| Compound | Symmetry | lab value | Theory | Remark | Average volume per atom [Å^3/atom] |
|---|---|---|---|---|---|
| MoV2O8 | #3 | MoV2O8 (Cmm2): volume = 13.18 Å³/atom (diffraction) | PET-OMat-S (machine-learned potential) | - | 13.9 |
| CoPd | R-3m | - | EAM (force field) | - | 13.2 |
| CoAl | #123 | - | PET-OMat-S (machine-learned potential) | - | 11.6 |
| K2ReI3Cl3 | Fmm2 | - | SevenNet-0 (machine-learned potential) | - | 35.9 |
| HfSi (hafnium monosilicide) | #15 | HfSi (Pnma): volume = 16.97 Å³/atom (diffraction) | DFT (PBE) | - | 17.1 |
| SiGe7 | #215 | - | DFT-LDA | - | 21.9 |
| PbSiGe2 | #31 | - | DFT (PBE) | - | 27.0 |
| VNiP | F-43m | - | DFT (PBEsol) | - | 13.0 |
| α-titanium | #194 | volume = 17.66 Å³/atom (diffraction) | DFT (PBE) | - | 17.3 |
| Mn2Cu4SiGeS8 | #6 | - | MACE-MPA-0 (machine-learned potential) | - | 19.1 |
| Bi2Te3 (bismuth telluride) | #166 | volume = 33.95 Å³/atom (diffraction) | DFT-LDA | - | 32.5 |
| Cd2Hg2SeTe3 | R3m | - | PET-OMAD-S (machine-learned potential) | - | 33.0 |
| NiFe2Mn | #99 | - | MEAM (force field) | - | 11.8 |
| perovskite calcium zirconium sulfide | #62 | - | SevenNet-l3i5 (machine-learned potential) | - | 22.5 |
| SnZr2SiO8 | #119 | - | SevenNet-0 (machine-learned potential) | - | 12.5 |
| PtSSe | #156 | - | rev-vdW-DF2 | - | 19.2 |
| SiGe3 | #63 | - | SevenNet-0 (machine-learned potential) | - | 22.6 |
| PdNiGe2 | Pmn21 | - | DFT (PBEsol) | - | 14.6 |
| zinc-blende SiGe | F-43m | - | rSCAN | - | 21.4 |
| Nb2CN | P4/mmm | - | MACE-MPA-0 (machine-learned potential) | - | 11.1 |
| Ni2BaAs2 | #12 | - | optB88-vdW | - | 20.7 |
| Ga2NP | #160 | - | SevenNet-l3i5 (machine-learned potential) | - | 16.3 |
| NbFeCoSi | F-43m | - | MACE-MPA-0 (machine-learned potential) | - | 12.1 |
| Pt4CrV | #12 | - | DFT (PBE) | not the ground state | 14.6 |
| Cd5ZnS2Se4 | #146 | - | Stillinger-Weber (force field) | - | 25.8 |
| ZnMgGe2O6 | #146 | - | DFT (PBE) | - | 10.2 |
| Al3Ni3Zr2Hf | #38 | - | PET-OMat-S (machine-learned potential) | - | 15.9 |
| La2MnGa6 | Fm-3m | - | DFT (PBEsol) | - | 19.5 |
| As2Sb2Se3Te3 | #2 | - | r2SCAN+D3(BJ) | - | 27.9 |
| 1T-TiSe2 | P-3m1 | volume = 21.80 Å³/atom (diffraction) | PBE+D3(BJ) | - | 20.5 |
| Fe3Al | Fm-3m | - | MACE-MPA-0 (machine-learned potential) | - | 12.1 |
| CuAgLi4Sb2 | #160 | - | SevenNet-l3i5 (machine-learned potential) | - | 17.2 |